Calculated properties

Formula; Symmetry; System; experiment; Theory; Remark; Atomic volume [A^3/atom]
SrMgF4; I41/a; -; SrMgF4 (P21): volume = 13.31 Å³/atom (298 K, diffraction); DFT-PBEsol; -; 14.0
Sc2Se3; Immm; +0.5% uniaxial strain along [010]; -; DFT-r2SCAN; -; 24.7
Zr2SnAsTe2; P-4m2, no. 115; -; -; rVV10; -; 24.4
CaAg2SiSe4; I222, no. 23; -; -; MACE-MPA-0 (machine-learned potential); doubtful: it relaxed to a cell whose proportions differ from the given one's by over 8%; 24.5
MgGa2SeS2Te; P1; -; -; SevenNet-0 (machine-learned potential); -; 25.7
In3GaAl2N6; P3m1, no. 156; -; -; DFT-HSE06; -; 13.0
TiRhPtAl; I-4m2, no. 119; -; -; DFT-r2SCAN; -; 14.5
ZnCN2; R-3m; -; ZnCN2 (I-42d): volume = 13.16 Å³/atom (293 K, diffraction); DFT-PBEsol; -; 10.5